Simulation summary

Task: estimate the DFT (r2SCAN) result for Mg$_4$VO$_5$ in R-3m, no. 166.
Answer: shear modulus 129 GPa and Young's modulus 310 GPa

Task: estimate the DFT (PBEsol) result for chalcopyrite BeCN2 in I-42d (compare: structure).
Answer: volume in PBEsol 6.07 Å³ per atom and formation energy in PBEsol -0.537 eV per atom

Q: What does hybrid DFT (HSE06) give for Th$_2$COTe in P3m1, no. 156?
A: The calculated least direct gap is 2.05 eV.

Task: estimate the DFT (r2SCAN) result for SrMoO$_3$ in C2/c, no. 15.
Answer: calculated band gap 0.0 eV

Task: estimate the DFT (r2SCAN) result for Li$_2$BeC$_3$ in Pmma, no. 51.
Answer: volume 8 Å³/atom

Q: What does DFT (r2SCAN) give for a (310) slab of PdGeO$_4$ in I4$_1$md, no. 109 (remark: may be polar)?
A: The surface energy is 1.5 J/m2.

Q: What does r²SCAN+U give for double perovskite Ba2MnWO6 in Fm-3m, #225?
A: The largest atomic moment is 4.24 μB, the magnetisation is 0.00 T and the lead of parallel spins over the best other order is -8 meV per magnetic atom.
Measurements on Ba2MnWO6 (Fm-3m) find an ordered moment of 4.5 μB (cubic double perovskite, for Mn, 2 K, neutron powder diffraction).

Task: estimate the DFT (r2SCAN) result for Cu$_2$AuO$_3$ in C2, no. 5.
Answer: calculated band gap 0.0 eV

Q: What does r²SCAN+rVV10 give for a (10-1) slab of KHgSn in C2/m, no. 12?
A: The work function is 2.2 eV.

Q: What does DFT (r2SCAN) give for HfZr$_2$O$_6$ in Pbca, no. 61?
A: The formation energy is -3.8 eV/atom.

Q: What does r²SCAN+rVV10 give for BiNb2O7 in P-1?
A: The volume is 13 Å³/atom.

Task: estimate the DFT (r2SCAN) result for Ru$_4$C in Cmmm, no. 65.
Answer: density 11.36 g/cm³, energy above competing phases 241 meV/atom, cohesive energy 6.32 eV/atom and states at Fermi level 0.85 per eV per atom

Q: What does DFT (r2SCAN) give for In$_2$GeO$_2$ in Cmcm, no. 63?
A: The density is 5.74 g/cm³, the energy above competing phases is 11 meV/atom and the cohesive energy is 4.10 eV/atom.

Task: estimate the r²SCAN+rVV10 result for Ga2SbAs3 in P-3m1.
Answer: calculated band gap 0.0 eV

Task: estimate the DFT (r2SCAN) result for DyZr$_3$N$_2$ in P-3m1, no. 164.
Answer: density 7.59 g/cm³, energy above competing phases 75 meV/atom and states at Fermi level 0.64 per eV per atom

Q: What does rev-vdW-DF2 give for AlOBr in Pca2$_1$, no. 29?
A: The formation energy is -2.3 eV/atom.

Task: estimate the DFT (r2SCAN) result for γ-Mg$_2$SiO$_4$.
Answer: bulk modulus 192 GPa
In the lab, it shows a bulk modulus of 184 GPa (γ (spinel)).

Q: What does DFT (r2SCAN) give for YZn2MoO6 in Pc?
A: The magnetic moment is 0.0 μB/atom.

Task: estimate the DFT (r2SCAN) result for Ti$_3$C in P6$_3$/mcm, no. 193.
Answer: volume 15 Å³/atom

Q: What does DFT (r2SCAN) give for CaIr$_5$Si$_3$ in P6$_3$/m, no. 176?
A: The magnetic moment is 0.0 μB/atom.

Q: What does r²SCAN+U+rVV10 give for Cu$_3$PdO$_3$ in P4$_1$22, no. 91?
A: The magnetic moment is 0.0 μB/atom.

Q: What does DFT (r2SCAN) give for U$_3$Si in P4$_2$/mmc, no. 131 (remark: the magnetic order is undecided)?
A: The magnetic moment is 0.8 μB/atom.

Q: What does hybrid DFT (HSE06) give for BeB$_2$O$_4$ in I4cm, no. 108?
A: The calculated least direct gap is 7.31 eV.

Q: What does r²SCAN+rVV10 give for InGeSb in I4/mmm, no. 139?
A: The volume is 27 Å³/atom.

Task: estimate the r²SCAN+U result for NiFe2O4 in I212121.
Answer: lead of parallel spins over the best other order -185 meV per magnetic atom

Q: What does DFT (r2SCAN) give for NaSb$_2$Si$_2$O$_6$N in R32, no. 155?
A: The volume is 15 Å³/atom.

Task: estimate the r²SCAN+rVV10 result for Cr2Sn2S5 in Pc.
Answer: density 4.52 g/cm³, energy above competing phases 39 meV/atom and cohesive energy 4.09 eV/atom

Q: What does DFT (r2SCAN) give for Ca$_6$TcO$_8$ in Fm-3m, no. 225?
A: The magnetic moment is 0.0 μB/atom.

Task: estimate the r²SCAN+U result for Ti$_2$RuO$_5$ in Pmn2$_1$, no. 31.
Answer: formation energy -2.7 eV/atom

Q: What does DFT (r2SCAN) give for ThCr2Si2-type SrCo$_2$Si$_2$ in I4/mmm, no. 139?
A: The magnetic moment is 0.0 μB/atom.

Q: What does r²SCAN+rVV10 give for PbCdO2(OH)2 in P21/c?
A: The density is 7.47 g/cm³, the energy above competing phases is -23 meV/atom and the cohesive energy is 3.72 eV/atom.

Q: What does DFT (r2SCAN) give for a (11-1) slab of wolframite-type InVO$_4$ in P2/c, no. 13?
A: The surface energy is 0.8 J/m2.